Simulation summary

According to PBE, ScVSi2 (Pmc21) (+1.5% axial strain in the [001] direction) has a density of states within about 0.2 eV of the Fermi level of 0.397 states/eV per atom, an energy relative to the unstrained cell of 1.352 meV/atom and a uniaxial stress, positive in tension of 1.951 GPa. At the PET-OMat-S (machine-learned potential) level, FePtNi6 (P4/mmm) (+1.2% shear strain between [110] and [001]) shows an energy relative to the unstrained cell of 0.617 meV/atom and a shear stress of 1.436 GPa. According to PET-OMat-S (machine-learned potential), MnCo2 (Fd-3m) has a volume of 12.3 Å³ per atom. At the PBE+D3(BJ) level, Pb2ZnI6 (P3m1) shows a hole mass (harmonic mean over directions) of 0.642 m_e. According to PBEsol, sarcopside-type Ni3P2O8 (remark: doubtful) has an electron effective mass of 5.45 electron masses. According to PBEsol+D3(BJ), ordered Sn0.25Ge0.25Si0.5O2 (P3) (under an applied pressure of 4 GPa) (remark: doubtful) has a hole mass (harmonic mean over directions) of 1.966 m_e. According to PBE+D3(BJ), cupric oxide (P63/mmc) (under an applied pressure of 0.5 GPa) has a volume of 12.4 Å³ per atom. Measurements on CuO (C2/c) at ambient pressure find a volume of 10.13 Å³/atom (diffraction). According to PBE, KFe2S6 (Fd-3m) (at 4 GPa) (remark: not the ground state) has a lattice constant a of 11.11 Å, a density of 3.326 g/cm³, a mean distance to the nearest neighbour of 2.329 Å, a shortest distance from Fe to its first shell of neighbours of 2.233 Å, a longest distance from Fe to its first shell of neighbours of 2.233 Å and a change in volume of -8.240 %. According to PBE, Nb4CN3 (Cmmm) (lattice fixed to that of Hf4CN3) has a density of states within about 0.2 eV of the Fermi level of 0.458 states/eV per atom. At the PET-OMat-S (machine-learned potential) level, cassiterite (tin dioxide) (under an applied pressure of 5 GPa) shows an elastic constant C11 of -405.9 GPa, an elastic constant C12 of 808.4 GPa, an elastic constant C13 of 148.4 GPa, an elastic constant C33 of 397.8 GPa and an elastic constant C44 of 89.69 GPa. In the lab, SnO2 (P42/mnm) at ambient pressure shows a C11 of 261.7 GPa (single crystal), a C12 of 177 GPa (single crystal, ultrasonic pulse superposition), a C13 of 155.5 GPa (single crystal), a C33 of 449.6 GPa (single crystal) and a C44 of 103 GPa (single crystal, ultrasonic pulse superposition). According to B3LYP, ordered In0.5Al0.5N (P3m1) has a computed band gap of 2.42 eV. In the lab, In0.5Al0.5N (alloy, wurtzite, P63mc) shows an optical gap of 2.56 eV (film, sputtered on sapphire, degenerate n-type 10^20-10^21 cm-3, Burstein-Moss shifted). According to TPSS, Hf2VCN2 (P-3m1) (remark: doubtful: it includes the strain energy of another functional's geometry) has a formation energy of -1.31 eV per atom. At the B3LYP level, SnPb4SSe4 (I4mm) shows a computed smallest direct gap of 0.902 eV. According to PBEsol, Co3Cu3Sb2 (P4mm) has a computed band gap of 0.00 eV. At the r2SCAN level, BiSbSe3 (Immm) shows a volume of 27.7 Å³ per atom. According to GFN1-xTB (tight binding), CSi15 (Amm2) has a bulk modulus of 89 GPa. At the PBE level, wurtzite Si0.5Ge0.5 (P63mc) (-2% axial strain in the [1-100] direction) shows a lattice constant a of 3.890 Å, a lattice constant c of 6.522 Å, a density of 3.866 g/cm³, a mean distance to the nearest neighbour of 2.396 Å, a shortest distance from Si to its first shell of neighbours of 2.396 Å and a longest distance from Si to its first shell of neighbours of 2.433 Å. According to MACE-MPA-0 (machine-learned potential), InGaAsBi (Cm) has a volume of 31.3 Å³ per atom. At the PBE level, 2H delafossite copper indium oxide (+1.2% [11-20]/[0001] shear strain) shows a lowest optical phonon at the zone centre (negative if imaginary) of 37.97 cm⁻¹. According to MACE-MPA-0 (machine-learned potential), rhombohedral BiAlO3 (R3c) (+2% biaxial strain in the (0001) plane, other dimensions held) has an energy relative to the unstrained cell of 10.28 meV/atom and a mean in-plane stress, positive in tension of 6.735 GPa. According to revPBE, LiY3Pd2Zn2 (R-3m) has a computed band gap of 0.00 eV. According to PBEsol, Ni3Sn2Bi2 (Cm) (+2% axial strain in the [100] direction) has a volume of 19.1 Å³ per atom. At the PBEsol level, Pt5Al3 (Pbam) (-1.2% biaxial strain in the (001) plane) shows a volume of 14.2 Å³ per atom. At the LDA level, CrFeSb2 (P-3m1) (remark: doubtful: the run may have ended in a false, metastable or unconverged electronic or spin state) shows a magnetic moment of 0.00 μB per atom.